When Ag₅TeO₄ (C2/m) is calculated with r2SCAN, the volume per atom is 14.7 Å^3/atom.

We ran r2SCAN on Ba₂Zn₄AlSi₃ (P-4m2) and found that its volume per atom is 20.8 Å^3/atom.

We ran r2SCAN+rVV10 on Rb₄Re₆S₁₃ (C2/c) and found that its volume per atom is 24.2 Å^3/atom.

When RuIr₂ (I4/mmm) is calculated with r2SCAN, the volume per atom is 14.0 Å^3/atom.

We ran r2SCAN on Ta₂Pd₃Se₈ (Pbam) and found that its volume per atom is 23.5 Å^3/atom.

We ran r2SCAN on Ti₂Rh₃Sn₂ (R3m) and found that its volume per atom is 17.1 Å^3/atom.

We ran r2SCAN+U on CoF₂ (Pbcn) and found that its volume per atom is 11.6 Å^3/atom. Experimentally, CoF2 (P42/mnm) has a volume of 11.68 Å³/atom (293 K, diffraction).

When MnPdZnGa (F-43m) is calculated with r2SCAN, the volume per atom is 14.3 Å^3/atom.

When Ba3Te2Se (Immm) is calculated with r2SCAN+rVV10, the volume per atom is 40.8 Å^3/atom.

When CaLa₂TiO₆ (P2₁/c) is calculated with r2SCAN, the volume per atom is 13.6 Å^3/atom.

When NaSrCrH6 (F-43m) is calculated with r2SCAN, the volume per atom is 11.7 Å^3/atom.

We ran r2SCAN on La2Te4SO14 (P-1) and found that its volume per atom is 15.7 Å^3/atom.

When La₂Ni₃PdSb₄ (P-4m2) is calculated with r2SCAN, the volume per atom is 20.9 Å^3/atom.

When Mg₈NiIn₂ (Immm) is calculated with r2SCAN, the volume per atom is 21.0 Å^3/atom.

We ran r2SCAN on Li₃PrSe₃ (R-3) and found that its volume per atom is 23.7 Å^3/atom.

When SrZn₂Sb₂ (P-3m1) is calculated with r2SCAN+rVV10, the volume per atom is 26.8 Å^3/atom. Measurements on SrZn2Sb2 (P-3m1) find a volume of 27.06 Å³/atom (diffraction).

When Y₂IrAu (P4/mmm) is calculated with r2SCAN, the volume per atom is 21.5 Å^3/atom.

We ran r2SCAN on Rh3Pd2Pt3 (C2/m) and found that its volume per atom is 14.7 Å^3/atom.

When Mg2CoIr5B2 (P4/mbm) is calculated with r2SCAN, the volume per atom is 12.8 Å^3/atom.

We ran r2SCAN on Fe2Ni2Pd2Pt (C2/m) and found that its volume per atom is 13.1 Å^3/atom.

We ran r2SCAN on LaAu (Pnma) and found that its volume per atom is 27.6 Å^3/atom.

We ran r2SCAN on Y₂Ir₂Cu (Immm) and found that its volume per atom is 19.5 Å^3/atom.

When La₄N₂Te₃ (C2/c) is calculated with r2SCAN+rVV10, the volume per atom is 28.7 Å^3/atom.

When Ca₂YPaN₄ (P2/m) is calculated with r2SCAN, the volume per atom is 15.2 Å^3/atom.